First-principles data

At the HSE06 level, BeZnCdTe3 (Cc) shows an electron effective mass of 0.14 m_e.
According to PET-OMAD-S (machine-learned potential), LaRh2Si2N (I4/mmm) (biaxially strained by +4.5% in the (100) plane, cell otherwise fixed) (remark: without LO-TO splitting) has a maximum zone-center phonon frequency (no LO-TO splitting) of 774 cm⁻¹.
At the MACE-MPA-0 (machine-learned potential) level, Sc2AgGa3 (P3m1) shows an elastic stiffness constant C44 of 51.99 GPa, a Voigt-Reuss-Hill Poisson ratio ν_VRH of 0.246, a longitudinal sound velocity v_l (polycrystalline) of 4.683 km s⁻¹, a transverse sound velocity v_t of the polycrystalline aggregate of 2.717 km s⁻¹ and a θ_D from the mean sound velocity of 338.8 K.
According to r2SCAN, SrGa2O4 (P21/m) has a V/N of 12 Å^3/atom. Measurements on SrGa2O4 (P21/c) find a volume of 14.42 Å³/atom (diffraction).
At the TASK level, Cs2K2ZnP2 (R-3m) (biaxially strained by +1.5% in the (11-20) plane, cell otherwise fixed) shows a calculated E_g (direct) of 3.169 eV.
At the rVV10 level, CuAu-ordered CuGaS2 (P-4m2) (remark: doubtful: the gap is so narrow that the bands may be inverted) shows a hole effective mass (harmonic mean over directions) of 0.175 m_e. In experiments on CuGaS2 (I-42d), the hole mass is 0.69 m_e (single crystal, Hall-effect analysis).
At the r2SCAN+D3(BJ) level, As2Se3 (C2/m) (uniaxially strained by -0.5% along [010]) shows a V/N of 24 Å^3/atom. As measured, unstrained As2Se3 (C2/m) has a volume of 23.13 Å³/atom (diffraction).
At the GW (G0W0@r2SCAN) level, CaGe3S4 (Pm) (biaxial ε_∥ = -2.4%, (010) plane) shows a calculated electronic band gap of 0.9 eV.
At the HSE06 level, ZnGe (Cm) shows a heat of formation of 0.2 eV per atom.
According to r2SCAN, ZnGa2Te4 (P-42m) (remark: doubtful) has an ε(0) of 12.
According to rev-vdW-DF2, Hf2Ta2CN3 (Pmmm) has a DOS near E_F (about ±0.2 eV) of 0.332 states/eV per atom.
At the PBEsol level, InGaAlSb3 (Cc) shows a heat of formation of -0.1 eV per atom.
At the PBEsol level, ZrNbN2 (Pmma) shows a V/N of 11 Å^3/atom.
According to PET-OMAD-S (machine-learned potential), ZrTiAg2Si4 (P4mm) has a lowest optical phonon frequency at Γ (imaginary shown as negative) of 70.78 cm⁻¹.
At the r2SCAN+rVV10 level, Ti2PtPd (Cmmm) shows a DOS near E_F (about ±0.2 eV) of 1.056 states/eV per atom and a Fermi-surface average of v_F of 3.772 10⁵ m/s.
At the HSE12s level, 1T-TiSe2 (uniaxially strained by +2.4% along [1-100]) shows a calculated electronic band gap of 0.0 eV. In experiments on unstrained TiSe2 (1T, normal state (1x1x1), P-3m1), the band gap is 0.08 eV (300 K, ARPES).
At the r2SCAN level, Sr3Cu2AgAs3 (R32) shows a V/N of 23 Å^3/atom.
At the PBEsol level, MoPt3 (Pmmn) (remark: without LO-TO splitting) shows a maximum zone-center phonon frequency (no LO-TO splitting) of 202 cm⁻¹.
According to AM05, NiAgAl (Cmcm) has a V/N of 14 Å^3/atom.
According to SCAN, CsCl-type RhIn (Pm-3m) (biaxial ε_∥ = +0.8%, (110) plane) has a V/N of 16 Å^3/atom. As measured, unstrained RhIn (Pm-3m) has a volume of 16.32 Å³/atom (diffraction).
According to LAK, LaScPtSi2 (I-4m2) (remark: doubtful: it includes the strain energy of another functional's geometry) has a heat of formation of -1.0 eV per atom.
According to PET-OMAD-S (machine-learned potential), CaZnSn (P4/nmm) has a lowest optical phonon frequency at Γ (imaginary shown as negative) of 56.23 cm⁻¹.
At the MACE-MPA-0 (machine-learned potential) level, Sc2HfIn (P4/mmm) shows a largest normal-mode wavenumber at the simulation cell's Brillouin-zone center of 214.8 cm⁻¹.
At the r2SCAN level, Ca3PBr3 (Pm-3m) (uniaxially strained by -0.5% along [001]) (remark: without LO-TO splitting) shows a maximum zone-center phonon frequency (no LO-TO splitting) of 234 cm⁻¹.
At the HSE06 level, SrMgZrPt2 (I-4m2) shows a lowest optical phonon frequency at Γ (imaginary shown as negative) of 93.48 cm⁻¹.
According to r2SCAN, NbWC (P3m1) has a calculated electronic band gap of 0.0 eV.
At the r2SCAN+SOC level, LuSc3S4F4 (I4mm) (+2.25% biaxial strain in the (110) plane) shows a V/N of 15 Å^3/atom.
According to rev-vdW-DF2, CaThIBr5 (P1) (remark: doubtful) has a hole effective mass (harmonic mean over directions) of 3.108 m_e.
At the MS0 level, BeO (P42/mnm) shows a calculated electronic band gap of 8.2 eV. As measured, BeO (P63mc) has a band gap of 10.6 eV.
According to GFN1-xTB (tight binding), ordered Si0.5Ge0.125Sn0.375 (Cmm2) (biaxially strained by +4.5% in the (001) plane, cell otherwise fixed) (remark: without LO-TO splitting) has a maximum zone-center phonon frequency (no LO-TO splitting) of 363 cm⁻¹.
According to r2SCAN, Ag4LiI5 (R-3m) has a V/N of 29 Å^3/atom.
According to r2SCAN, Cd2HgSeTe2 (Imm2) has an electron effective mass of 0.04 m_e.